Simulation summary

Ta2MoWS8 (P3m1), P = 1 GPa by PBE+D3(BJ) (remark: doubtful) -> density of states within about 0.4 eV of the Fermi level 0.316 states/eV per atom
Zn6AgAu (R-3m) by PBE (remark: doubtful) -> density of states within about 0.2 eV of the Fermi level 0.220 states/eV per atom
HfCo2SrO6 (R-3c) by PBE+U -> largest spin moment on one atom 2.970 μB
Sn2MnSr (I4/mmm) by MACE-MPA-0 (machine-learned potential) (remark: not the ground state) -> volume 28.6 Å³/atom
YBaO3 (Imma) by PBE -> density 5.332 g/cm³, mean distance to the nearest neighbour 2.332 Å, lattice constant a 6.187 Å, lattice constant b 8.819 Å, lattice constant c 6.261 Å, mean distance from the Y site to its 6 nearest neighbours 2.253 Å
Cs2RbCrO3 (P21/c) by PBE+U -> largest spin moment on one atom 2.890 μB
GeSb2Te4, sheet by HSE06@PBE -> computed band gap 0.75 eV
Ti4NbZr3Si8 (Pmm2), under biaxial strain of +0.8% in the (010) plane by PET-MAD-S 1.6 (machine-learned potential) -> energy relative to the unstrained cell 1.081 meV/atom, mean in-plane stress, positive in tension 1.336 GPa
In2B4N3Sb3 (P3m1) by r2SCAN+rVV10 -> volume 15.8 Å³/atom
β-sodium disulfide, uniaxial [0001] strain of +1% by PBE (remark: doubtful) -> static dielectric constant 8.2
ordered Mg0.5Zn0.5O (P-4m2), under biaxial strain of +1% in the (001) plane by SevenNet-l3i5 (machine-learned potential) -> energy relative to the unstrained cell 0.718 meV/atom, mean in-plane stress, positive in tension 0.916 GPa
MoSi (P213), -1.2% biaxial strain in the (110) plane by SevenNet-0 (machine-learned potential) -> volume 14.5 Å³/atom
CuGaSSe (Cc) by PBE+D3 -> electron effective mass 0.07 m_e
IrLi (P-6m2), shear strain of +2.25% between the [0001] and [11-20] directions by revTPSS (remark: doubtful) -> mean Fermi velocity 4.850 10⁵ m/s
InAgO (C2/m) by PBEsol -> density 7.362 g/cm³, mean distance to the nearest neighbour 2.134 Å, lattice constant a 5.962 Å, lattice constant b 7.623 Å, lattice constant c 9.488 Å, β of the conventional cell 92.69 °
B2 AuMn, under biaxial strain of -1.5% in the (111) plane by r²SCAN -> density of states within about 0.4 eV of the Fermi level 0.431 states/eV per atom, largest spin moment on one atom 4.159 μB [measured: unstrained AuMn (distorted CsCl type, P4/mmm): ordered moment = 3.5 μB (for Mn)]
CoMo2 (Fm-3m) by AM05 -> volume 15.1 Å³/atom
HfSrI2 (P-3m1) by SevenNet-l3i5 (machine-learned potential) -> elastic constant C44 29.12 GPa, Poisson's ratio (Hill average) 0.267, longitudinal speed of sound in a polycrystal 3.297 km/s, transverse speed of sound in a polycrystal 1.858 km/s, elastic Debye temperature 199.1 K
Zn5MgO6 (R3) by PBE (remark: doubtful: it includes the strain energy of another functional's geometry) -> formation energy -1.61 eV/atom
TiWGe2 (Pmm2) by WC (remark: doubtful: it includes the strain energy of another functional's geometry) -> formation energy -0.19 eV/atom
cubic LaFeO3 (Pm-3m) by PBE -> volume 11.7 Å³/atom [measured: LaFeO3 (Pnma): volume = 12.14 Å³/atom (275 K, diffraction)]
FeMgBO4 warwickite by PBE+U -> formation energy -2.56 eV/atom
chalcopyrite AgInS2 (I-42d), -3% biaxial strain in the (110) plane by optB88-vdW (remark: without LO-TO splitting) -> highest zone-center phonon 314 cm-1
Cr4Mg3O6F6 (I-43m) by r²SCAN -> magnetic moment 0.63 μB/atom
TiHf2O6 (I4/mmm) by vdW-DF-C09 -> computed band gap 1.50 eV
WSSe, 2D form, uniaxial strain of +4% parallel to the shortest primitive vector by r²SCAN -> lattice constant a 3.379 Å, lattice constant b 5.561 Å, mean distance to the nearest neighbour 2.436 Å, height between the outermost atoms 3.397 Å, shortest distance from S to its first shell of neighbours 2.390 Å, longest distance from S to its first shell of neighbours 2.432 Å
cuprite cuprous oxide, under biaxial strain of +1.5% in the (001) plane by rigid-ion Morse (force field) (remark: without LO-TO splitting) -> highest zone-center phonon 720 cm-1 [measured: unstrained Cu2O (cuprite, Pn-3m): highest zone-centre phonon = 605 cm⁻¹ (single crystal, infrared reflectance with Kramers-Kronig transformation)]
TaBiBa2O6 (P4/mmm) by CHGNet 0.3.0 (machine-learned potential) -> volume 16.4 Å³/atom
W2Zn3Mg3N8 (Pm), +3% biaxial strain in (001), no Poisson relaxation by PBEsol -> hole mass (harmonic mean over directions) 1.325 m_e, energy relative to the unstrained cell 20.58 meV/atom, mean in-plane stress, positive in tension 8.467 GPa
orthorhombic strontium stannate (Pnma), P = 2.5 GPa by rigid-ion Morse (force field) -> enthalpy relative to the Pm-3m structure -6.31 meV/atom
VZr2CN2 (P-3m1) by PBE (remark: doubtful) -> resistivity times mean free path, ρλ (along c) 18.85 10⁻¹⁶ Ω m²
HfSi2O6 (C2) by r²SCAN (remark: doubtful: it includes the strain energy of another functional's geometry) -> formation energy -3.22 eV/atom